[r2SCAN+rVV10] RbBrCl2 in R-3m, no. 166: ΔHf = -1.28 eV/atom [expt.: RbBrCl2 (phase not stated): formation enthalpy -116.2 kcal/mol (298 K)]
[r2SCAN+rVV10] Li2AgAsI6 in R3, no. 146: ΔHf = -0.65 eV/atom
[r2SCAN] Pr6Fe13Zn in I4/mcm, no. 140: ΔHf = 0.01 eV/atom
[r2SCAN+rVV10] C18H15NO6 in P-1, no. 2: ΔHf = -0.09 eV/atom
[r2SCAN] La8CoRuIr2 in P2/m, no. 10: ΔHf = -0.40 eV/atom
[r2SCAN] Au7Ge in Fm-3m, no. 225: ΔHf = 0.08 eV/atom
[r2SCAN+U+rVV10] SrAgMnCl6 in P-31c, no. 163: ΔHf = -1.60 eV/atom
[r2SCAN] Mn2Pd3Au2 in C2/m, no. 12: ΔHf = -0.37 eV/atom
[r2SCAN+U] Na2PuSnCl8 in P2/m, no. 10: ΔHf = -1.82 eV/atom
[r2SCAN] Pu2AsO2 in P-3m1, no. 164: ΔHf = -2.72 eV/atom
[r2SCAN] Ag2Au7 in P-62m, no. 189: ΔHf = -0.01 eV/atom
[r2SCAN] Ca2RuInN in P4/mmm, no. 123: ΔHf = -0.59 eV/atom
[r2SCAN+rVV10] palladium(II) acetate (PdH6C4O4) in P2_1/m, no. 11: ΔHf = -0.59 eV/atom
[r2SCAN] SrPd2Zn3 in P6/mmm, no. 191: ΔHf = -0.56 eV/atom
[r2SCAN] Sr28In11 in Imm2, no. 44: ΔHf = -0.39 eV/atom
[r2SCAN] LaZrCo in P4/nmm: ΔHf = -0.12 eV/atom
[r2SCAN] Sr2Rh9B6 in P6/mmm, no. 191: ΔHf = -0.57 eV/atom
[r2SCAN] manganese disulfide (MnS2) in P2_1/c, no. 14: ΔHf = -0.55 eV/atom [expt.: MnS2 (Pa-3): formation enthalpy -210 kJ/mol (298 K, thermochemical tables)]
[r2SCAN+rVV10] C16H16O4S in P-1: ΔHf = -0.22 eV/atom
[r2SCAN] YTi2Al20 in Fd-3m: ΔHf = -0.23 eV/atom
[r2SCAN+rVV10] C22H20N2O3 in P1: ΔHf = -0.04 eV/atom
[r2SCAN+rVV10] CaAu2SnS4 in I222, no. 23: ΔHf = -0.75 eV/atom
[r2SCAN] HfZr2Pd4As4 in Pm: ΔHf = -0.90 eV/atom
[r2SCAN] Sr2Pd4GaSn3 in P-4m2: ΔHf = -0.73 eV/atom